Simulation summary

[DFT (PBEsol)] aragonite (CaCO3), (001) face, d_slab = 7.9 Å: E_vac − E_VBM = 5.06 eV
[hybrid DFT (HSE06)] Al3TiSc4 [P4/mmm]: DOS within ~0.4 eV of EF = 0.369 states/eV per atom, spin polarisation near the Fermi level = -6.07 %, largest on-site spin moment = 2.000 Bohr magnetons
[DFT (r2SCAN)] KRb2As [P6_3/mmc], point defect F_i⁰, 32 atoms per supercell, pure elements as reference: defect formation enthalpy ΔHf = -4.83 eV
[DFT (PBEsol)] MnLaF5 [C2/c] (remark: not the ground state): largest on-site spin moment = 4.285 Bohr magnetons
[DFT (PBEsol)] MgLaCuGa2 [I-4m2]: DOS within ~0.4 eV of EF = 0.533 states/eV per atom
[hybrid DFT (HSE06)] Al3InP2Sb2 [R3m]: calculated smallest direct gap = 1.169 eV, harmonic mean of the directional hole effective masses = 0.250 m_e
[rev-vdW-DF2] CoPdO2 delafossite, point defect Ru_Pd, 1 out of 7: DOS within ~0.4 eV of EF = 0.447 states/eV per atom, spin polarisation near the Fermi level = -11.51 %, net spin magnetisation per cell = 0.901 Bohr magnetons
[DFT (PBEsol)] YSeF [P4/nmm], neutral Y vacancy, 24-atom cell (remark: doubtful): net spin magnetisation per cell = 0.108 Bohr magnetons, largest on-site spin moment = 0.034 Bohr magnetons
[DFT (r2SCAN)] BiInO3 [Pna21], (100) surface, 8.9 Å film: specific surface energy = 0.92 J m-2
[HISS] TeSe2 [C2], isolated sheet, number of layers: 5: E_vac − E_CBM = 3.73 eV
[MACE-MPA-0 (machine-learned potential)] AlRu2Nb(110) surface [P4/mmm], d_slab = 4.4 Å: specific surface energy = 2.06 J m-2
[hybrid DFT (HSE06)] GaRhV6 [Pm-3], point defect v_V⁰, 32-atom supercell: DOS within ~0.4 eV of EF = 0.680 states/eV per atom
[SOGGA] rock salt ScAs(001) surface [Fm-3m], d_slab = 8.1 Å: specific surface energy = 0.85 J m-2
[DFT (r2SCAN)] ZrSrO3(001) surface [C2/c], d_slab = 8.3 Å: E_vac − E_CBM = 1.98 eV
[PET-MAD-S 1.6 (machine-learned potential)] Al4CuRu3 [Pmmm], point defect Ga_Al (next to 6 Al and 8 Ru), 1 out of 16: substitution energy E_sub = 0.85 eV
[MS0] NaICl2 [P6_3/mmc]: harmonic mean of the directional hole effective masses = 1.411 m_e
[DFT (PBEsol)] Y3La2 [R-3m]: cell volume per atom = 32.2 Å^3/atom
[hybrid DFT (HSE06)] HgCd3Se2Te2 [Cmm2]: calculated max. energy gap near EF = 0.897 eV, calculated energy gap between occupied and unoccupied states = 0.897 eV
[DFT (r2SCAN)] La3Sb2S(10-10) surface [P-3m1], d_slab = 15.3 Å: ⟨dNN⟩ = 3.029 Å, film thickness (nucleus to nucleus) = 14.27 Å, shortest nearest-neighbor distance = 2.769 Å
[PET-OMat-S (machine-learned potential)] In3CuAg12 [P4/mmm], point defect V_Ag⁰ (site 1 of 5), 32 atoms per supercell, pure elements as reference: defect formation enthalpy ΔHf = 0.60 eV
[DFT (PBEsol)] Mg2AgPd3Zn2 [Fmmm]: formation energy per atom = -0.51 eV/atom
[DFT (PBEsol)] Ti3Co [Imm2]: lowest optical phonon frequency at Γ (imaginary shown as negative) = 121.5 cm-1
[r2SCAN+rVV10] FeLa2LiO6 [R-3], point defect Rh_Fe, 1 out of 4 (remark: not the ground state): net spin magnetisation per cell = 11 Bohr magnetons, largest on-site spin moment = 2.444 Bohr magnetons
[hybrid DFT (HSE06)] BiSrO2Cl(010) surface [P2_1/m], d_slab = 4.2 Å: calculated energy gap = 4.21 eV; vs lab value: bulk BiSrO2Cl (Cmcm): band gap = 3.5 eV (powder)
[DFT (r2SCAN)] Ge10SnSi3C2 [Cm]: formation energy per atom = 0.30 eV/atom
[DFT (PBEsol)] ordered SrTe0.25S0.75 [Pm-3m]: compression modulus = 47 GPa
[r2SCAN+D3(BJ)] BiSn2SbSe6 [R3]: optical transition energy (median) = 3.180 eV, enthalpy of mixing ΔH_mix from the R-3 end members SnBiSe3 and SnSbSe3 = 0.885 meV atom⁻¹
[DFT (PBEsol)] Pt2Al3 [P-3m1], Y substituting for Pt, 1 in 12: DOS within ~0.4 eV of EF = 0.221 states/eV per atom
[PET-OMAD-S (machine-learned potential)] Ti2SiAsTe2, point defect As_Ti⁰ in a sheet, 24 atoms per supercell, pure elements as reference: defect formation enthalpy ΔHf = 3.42 eV
[DFT (r2SCAN)] AuRh3Y4 [P4/mmm], point defect Y_Rh⁰ (site 2 of 2), 32-atom supercell: mean outward displacement of first-shell atoms from the defect site = 0.165 Å, maximum host-atom displacement = 0.312 Å
[DFT (PBEsol)] GaLa3O [R-3m], point defect N_O, 1 out of 7: substitution energy E_sub = 2.67 eV
[MS-B86bl] VTiN(001) surface [P2_1/c], d_slab = 8.6 Å (remark: doubtful: it includes the strain energy of another functional's geometry): specific surface energy = 2.80 J m-2